Computed values

At the LDA level, Ga3B4P7 (I-4m2) (at 1.5 GPa) shows a calculated lowest direct band-gap energy E_dir of 0.210 eV.

At the GLLB-SC level, CuAlS2 (P-4m2) (at 3 GPa) shows a calculated lowest direct band-gap energy E_dir of 3.691 eV. When CuAlS2 (chalcopyrite, I-42d) at ambient pressure is measured, the band gap is 3.5 eV (298 K).

At the PBEsol+D3 level, ordered Mg₀.₄Cd₀.₆Se (I4̄m2) shows a calculated lowest direct band-gap energy E_dir of 1.410 eV.

At the HSE06 level, Pb₂BaF₆ (Immm) shows a calculated lowest direct band-gap energy E_dir of 6.308 eV.

At the PBEsol level, Zn₇S₄Se₃ (R3m) shows a calculated lowest direct band-gap energy E_dir of 1.403 eV.

At the B3PW91 level, BeLi₂Si (F4̄3m) shows a calculated lowest direct band-gap energy E_dir of 1.852 eV.

According to rVV10, GeS₂ (Ibam) has a calculated lowest direct band-gap energy E_dir of 1.684 eV.

At the GW (G0W0@r2SCAN) level, Ga₂MgSiN₄ (I4̄2m) shows a calculated lowest direct band-gap energy E_dir of 4.784 eV.

At the HSE06 level, Cd3SeTe2 (Imm2) shows a calculated lowest direct band-gap energy E_dir of 1.367 eV.

At the PBEsol level, VScO₄ (Cmcm) (keeping the AlVO₄ lattice) shows a calculated lowest direct band-gap energy E_dir of 2.910 eV. Experimentally, unstrained VScO4 (I41/amd) has an optical gap of 3.49 eV (77 K, lowest band of the luminescence excitation spectrum).

At the HSE06 level, Al₅PAsSb₃ (Imm2) (external pressure of 3 GPa) shows a calculated lowest direct band-gap energy E_dir of 1.496 eV.

At the HSE06 level, wurtzite CdS (+1% strain applied along the [112̄0] axis) shows a calculated lowest direct band-gap energy E_dir of 1.971 eV. As measured, unstrained CdS (P63mc) has a band gap of 2.4 eV (bulk).

At the DD-r2SCANH level, InGa3Al2N6 (Pmm2) shows a calculated lowest direct band-gap energy E_dir of 3.223 eV.

At the r2SCAN+D4 level, BiPO₄ (Cmcm) (external pressure of 8 GPa) shows a calculated lowest direct band-gap energy E_dir of 4.843 eV.

According to LDA, AlLuLa₂S₆ (R3) has a calculated lowest direct band-gap energy E_dir of 2.185 eV.

According to M06-2X, SnCdSiO₅ (C2/c) (external pressure of 16 GPa) has a calculated lowest direct band-gap energy E_dir of 8.446 eV.

According to HSE06, Ga₂In₃P₂Sb₃ (C2) (biaxial ε_∥ = -0.8%, (010) plane) has a calculated lowest direct band-gap energy E_dir of 0.845 eV.

According to LC-ωPBE, Al₄Ga₃Sb₇ (I4̄m2) has a calculated lowest direct band-gap energy E_dir of 5.475 eV.

According to DSH, hexagonal ZnTe (P6₃mc) (under +1.2% shear between [112̄0] and [0001]) has a calculated lowest direct band-gap energy E_dir of 2.524 eV. In experiments on ZnTe (P63mc), the band gap is 2.3 eV (nanostructure, micro-photoluminescence of single nanowires at room temperature).

At the HSE06 level, MgYNO (Pmc21) shows a calculated lowest direct band-gap energy E_dir of 2.609 eV.

According to MS-B86bl, La₂S₃ (R3̄) (keeping the Lu₂S₃ lattice) has a calculated lowest direct band-gap energy E_dir of 2.486 eV. As measured, unstrained La2S3 (γ, Th3P4-defect structure, I-43d) has an optical gap of 2.9 eV.

At the TPSSh level, SrNa₂GeBr₆ (R3) (keeping the Na₂SrSnBr₆ lattice) shows a calculated lowest direct band-gap energy E_dir of 4.413 eV.

According to HSE06, SrCaS2O8 (R-3) has a calculated lowest direct band-gap energy E_dir of 8.102 eV.

At the HSE06 level, ZnAlSiN3 (P21) shows a calculated lowest direct band-gap energy E_dir of 5.246 eV.